First-principles data

We ran DFT (LDA) on PdNi (R-3m) and found that its net spin moment is 0.53 μ_B/atom. When MoAsF (R3m) is calculated with PBE+D3(BJ) (remark: doubtful), the ε(0) is 16.8. We ran PBE+D4 on a nanosheet of LaI₃ (R3̄) (1 layer thick) and found that its electron affinity χ is 3.66 eV. We ran DFT (LDA) on the cubic GaP(1 1 0) surface (11.5 Å thick) and found that its ionisation energy is 5.43 eV. As measured, the (110) surface of GaP (F-43m) has an ionisation energy of 6.01 eV ((110) face). We ran DFT-PBEsol on the (10-10) surface of Co2Cu (P-3m1) (4.3 Å film) and found that its computed Eg is 0.00 eV. When the (0001) surface of corundum-type In2O3 (R-3c) (4.8 Å film) is calculated with DFT-PBE, the ionisation energy is 5.55 eV. When In2O3 (Ia-3) is measured, the ionisation energy is 8.15 eV. When CaPt₃O₄ (Pm3̄n) is calculated with DFT (LDA), the computed Eg is 0.00 eV. We ran r2SCAN+rVV10 on a neutral S-on-In antisite defect in InS (C2/m) (in-plane strain: +1% biaxial, plane: (001), cell size: 36 atoms, μ_In at the In-rich limit) (remark: doubtful: it includes the strain energy of another functional's geometry) and found that its ΔEf is 4.34 eV. We ran DFT (r2SCAN) on YSc3AlN5 (Cm) and found that its lattice constant a is 10.57 Å, its b is 3.192 Å and its cell parameter along the c axis is 7.830 Å. When TaSiC2 (P63mc) is calculated with DFT-PBE, the lattice constant a is 3.212 Å, the cell parameter along the c axis is 11.13 Å, the ρ is 7.782 g/cm³, the ⟨dNN⟩ is 1.969 Å and the minimum nearest-neighbour distance is 1.937 Å. We ran PBE+D3(BJ) on a neutral W monovacancy in TaWS₄ (P6̄m2) (pure-element reservoirs, 24-atom supercell) and found that its ΔEf is 6.33 eV. When a neutral Cu monovacancy (next to 5 Al and 7 Cu) in Cu₃Al (P2₁/m) (32-atom supercell, Cu-rich conditions) is calculated with DFT-PBEsol, the ΔEf is 0.97 eV. When MgSnZn4O6 (Cm) is calculated with SevenNet-l3i5 (machine-learned potential) (remark: doubtful: the cell and its end members may not have kept one structure), the ΔH_mix relative to MgZn₂O₃ (Cm) and SnZn₂O₃ (Cm) is 29.80 meV/atom. When the (001) surface of Ru2Rh (C2/c) (10.6 Å film) is calculated with DFT-PBEsol, the work function Φ is 5.25 eV. We ran PET-OMat-S (machine-learned potential) on Sn₂Si₃CGe₄ (Cm) and found that its arithmetic mean of the Voigt and Reuss shear moduli is 37.57 GPa, its E_Hill is 95.07 GPa, its Γ-point frequency of the computational cell's topmost phonon branch is 664.4 1/cm and its ΔH_mix relative to Si₅CGe₄ (Imm2) and Sn₅CGe₄ (Imm2) is 57.44 meV/atom. When the CuRu₃(1 1 1) surface (Pm3̄m) (4.3 Å thick) is calculated with DFT-PBEsol, the mean density of states in a window of roughly ±0.2 eV centred on EF is 1.358 states/eV per atom, the degree of spin polarisation around EF is 25.67 % and the largest atomic spin magnetic moment is 0.292 μB. We ran DFT-PBE on a vanadium substitutional on Zr (site 1 of 2) in ordered Hf₀.₂₅Zr₀.₇₅O₂ (Immm) (on 1 of 6 sublattice sites) and found that its substitution energy E_sub is 4.12 eV. We ran rev-vdW-DF2 on the (001) surface of RuIr (Pmmn) (19.0 Å film) (remark: doubtful: it includes the strain energy of another functional's geometry) and found that its surface energy σ is 4.08 J m⁻². When a neutral H interstitial in WC-type NbN (P-6m2) (36-atom cell) is calculated with DFT-PBEsol, the mean density of states in a window of roughly ±0.4 eV centred on EF is 0.098 states/eV per atom. When a neutral Bi vacancy in tetragonal BiOBr (P4/nmm) (24-atom cell) is calculated with r2SCAN+D4, the largest atomic spin magnetic moment is 0.085 μB. We ran DFT (r2SCAN) on the Ru₃Ga(1 0 0) surface (I4/mmm) (3.7 Å thick) and found that its ⟨dNN⟩ is 2.492 Å, its slab thickness d between the centres of the outermost atoms is 3.036 Å and its minimum nearest-neighbour distance is 2.490 Å. We ran DFT-PBEsol on Al substituting for Sn in ThCoSn (P-62m) (1 in 9) and found that its mean density of states in a window of roughly ±0.4 eV centred on EF is 0.522 states/eV per atom. When the Al₂NP(112̄0) surface (P3m1) (6.9 Å thick) is calculated with hybrid DFT (HSE06), the electron affinity χ is 3.34 eV. When the TaNb₂N₃(0 1 0) surface (Cm) (4.4 Å thick) is calculated with DFT-PBEsol, the ⟨dNN⟩ is 2.092 Å, the slab thickness d between the centres of the outermost atoms is 2.779 Å and the minimum nearest-neighbour distance is 2.032 Å.